Calculated properties

According to PET-OMAD-S (machine-learned potential), monoclinic ordered Zn0.4Cd0.6S0.6Te0.4 (C2) has a volume per atom of 26 Å³ per atom. At the DFT (r2SCAN) level, BaSr3Cu4Sb4 (C2/m) shows a Ba–neighbour distance averaged over the 12 closest atoms of 3.512 Å and a Sr–neighbour distance averaged over the 12 closest atoms of 3.447 Å. According to hybrid DFT (HSE06), tetragonal Y4Au3Li (P4/mmm) (under biaxial strain of -1.2% in the (001) plane) has a D(E) averaged from about 0.2 eV below to about 0.2 eV above E_F of 0.463 states/eV per atom, an elastic strain energy of 3.201 meV/atom and an average in-plane stress (tensile positive) of -1.741 GPa. According to DFT (LDA), GeSe2O6 (P21/c) (+1% biaxial strain in the (100) plane, other dimensions held) has a computed energy band gap of 3.9 eV. In the lab, unstrained GeSe2O6 (P21/c) shows a band gap of 5.27 eV (powder, optical diffuse reflectance). According to hybrid DFT (HSE06), tetragonal zircon BiVO4 ((001) biaxial strain, ε_∥ = +1.6%, ε_⊥ = 0) has a computed energy band gap of 3.9 eV. At the DFT (r2SCAN) level, K3Ta2BiO9 (P-3m1) (+0.75% biaxial strain in the (0001) plane) (remark: without LO-TO splitting) shows a highest-frequency Γ mode without LO–TO splitting of 870 cm^-1. At the DFT (r2SCAN) level, tetragonal CuAgZnSiTe4 (I-4) shows an orientationally averaged effective hole mass (harmonic average) of 0.180 m0. At the DFT-PBEsol level, monoclinic TiVSi2 (P2/m) shows an aggregate shear-wave velocity V_S of 3.342 km/s and an elastic Debye temperature θ_D of 471.3 K. According to PET-OMat-S (machine-learned potential), tetragonal BaMoO4 (I41/amd) has a single-crystal elastic constant C44 of 13.34 GPa, a polycrystalline Poisson's ratio ν (Hill average) of 0.374, a polycrystalline longitudinal sound velocity of 3.993 km/s, an aggregate shear-wave velocity V_S of 1.791 km/s and an elastic Debye temperature θ_D of 222.4 K. As measured, BaMoO4 (I41/a) has a Debye temperature of 295 K (calorimetric, relaxation calorimetry at very low temperatures). According to DFT (r2SCAN), cubic ZrCu2Cd (Fm-3m) (lattice fixed to that of ZrCu2Ga) has an avg. NN distance r_NN of 2.676 Å and a mean distance d_avg of the 8 nearest atoms from the Cd site of 2.676 Å. At the HISS level, hexagonal ZrNbRuN3 (P6322) shows a D(E) averaged from about 0.4 eV below to about 0.4 eV above E_F of 0.452 states/eV per atom. At the r2SCAN+D3(BJ)-ATM level, monoclinic W5Nb4 (C2/m) shows a D(E) averaged from about 0.2 eV below to about 0.2 eV above E_F of 0.526 states/eV per atom. At the DFT-PBEsol level, trigonal V2Os (P-3m1) (lattice fixed to that of Nb2Os) (remark: without LO-TO splitting) shows a highest-frequency Γ mode without LO–TO splitting of 210 cm^-1. At the DFT (r2SCAN) level, Mo2Pb3Sb (Fmm2) shows a D(E) averaged from about 0.2 eV below to about 0.2 eV above E_F of 0.553 states/eV per atom. At the DFT (r2SCAN) level, tetragonal BeHg3S4 (I-42m) ((001) biaxial strain, ε_∥ = +1%, ε_⊥ = 0) shows a frequency of the lowest Γ-point optical mode (negative values denote imaginary frequencies) of 29.23 cm^-1. At the AM05 level, cubic MgO2 (uniaxial strain ∥ [001]: +3%) shows an elastic strain energy of 5.031 meV/atom and a tension-positive uniaxial stress of 5.850 GPa. At the DFT (r2SCAN) level, CuSnF6 (P-1) (-3% uniaxial strain along [010]) shows a frequency of the lowest Γ-point optical mode (negative values denote imaginary frequencies) of 116.1 cm^-1. At the hybrid DFT (HSE06) level, tetragonal LaScAs (P4/nmm) shows an incompressibility of 72 GPa. At the DFT-PBEsol level, tetragonal K2GaH5 (P4/mmm) (lattice fixed to that of K2AlH5) shows a computed energy band gap of 1.0 eV. According to SCAN+rVV10, cubic Mg2Pt6C (Fm-3m) has a D(E) averaged from about 0.2 eV below to about 0.2 eV above E_F of 0.133 states/eV per atom. At the PBEsol+U level, Cu2CoCrO4 (C2/m) (remark: doubtful: the run may have ended in a false, metastable or unconverged electronic or spin state) shows a net magnetic moment μ of 0.2 μB per atom. At the PET-OMat-S (machine-learned potential) level, cubic TiPtCu4 (F-43m) shows a volume per atom of 13 Å³ per atom. According to DFT (r2SCAN), defect stannite ZnGa2Se4 has a volume per atom of 24 Å³ per atom. At the DFT (r2SCAN) level, tetragonal SrCu2O2 (I41/amd) (uniaxial strain ∥ [001]: -1%) shows an a-axis length of 5.487 Å, a length of lattice vector c of 9.697 Å, a crystallographic density D_x of 5.613 g/cm3, an avg. NN distance r_NN of 1.948 Å, a shortest bond length from Sr to its first coordination sphere of 2.427 Å and a longest Sr–neighbour distance in the first coordination sphere of 2.744 Å. As measured, unstrained SrCu2O2 (I41/amd) has a = 5.48 Å (single crystal, X-ray diffraction) and a density of 5.54 g/cm³ (single crystal, X-ray density, X-ray diffraction).